Computed values

Compound; Symmetry; Case; Method; Computed minimum direct band gap [eV]; measured
caesium copper trichloride (CsCuCl3); C222_1; -; HSE06; 0.804; CsCuCl3 (hexagonal, P6122): optical gap = 2.2 eV (film, 298 K, direct, UV-Vis Tauc plot)
VCoSi; F-43m; -; PBEsol; 1.034; -
magnesium germanium nitride (MgGeN2); P3m1; (0001) in-plane biaxial strain of +1%, no out-of-plane cell relaxation; LDA; 0.261; MgGeN2 (Pna21): band gap = 4.28 eV (film, optical transmittance)
silver monobromide (AgBr); Fm-3m; at the lattice parameters of AgCl; HSE06@PBE; 4.118; unstrained AgBr (phase not stated): smallest direct gap = 4.44 eV (4.2 K, exciton peak plus binding energy, optical absorption)
Ca2ScNbO6; P4/mmm; -; revPBE; 1.459; -
Pb4SSeTe2; P2/m; applied [100]–[010] shear of +5.4%; HSE03; 0.649; -
SnSiO4; P2; +1.6% biaxial strain in the (100) plane, other dimensions held; PBE; 2.028; -
Ga3AlO6; Cm; under 12 GPa pressure; GW (G0W0 from PBE); 5.389; Al0.5Ga1.5O3 (alloy, monoclinic beta, C2/m): band gap = 5.15 eV (film, XPS energy loss onset)
baddeleyite-type hafnium(IV) oxide; -; -3% [010] uniaxial strain; PBE; 4.230; unstrained HfO2 (monoclinic, P21/c): smallest direct gap = 5.61 eV (powder, 300 K, diffuse reflectance)
TiSi2O6; C222; -2.25% biaxial strain in the (100) plane; HSEsol; 6.143; -
ScSi2NbO8; I-4m2; -; LAK; 3.432; -
α-caesium chloride; -; (001) in-plane biaxial strain of +1.5%, no out-of-plane cell relaxation; PBEsol; 5.046; unstrained CsCl (Pm-3m): band gap = 8.2 eV